Compound & Space group & Case & Method & Result & experiment \\
\hline
CuSiO3·H2O & R-3 & - & optB88-vdW & enthalpy of formation -1.64 eV/atom & formation enthalpy -324.8 kcal/mol for CuSiO3(H2O) (dioptase) \\
PrFe4P12 & #204 & - & MS2 & enthalpy of formation -0.58 eV/atom & - \\
trirutile zinc antimonate & - & r²SCAN-relaxed geometry & DD-RSH-CAM with spin-orbit coupling & calculated min. direct gap 4.10 eV & band gap 3.31 eV (single crystal, 295 K, UV-vis absorption edge) \\
cubic iron germanide & - & - & HSE06+D3 & average volume per atom 13.2 A^3/atom & volume 12.89 Å³/atom (diffraction) \\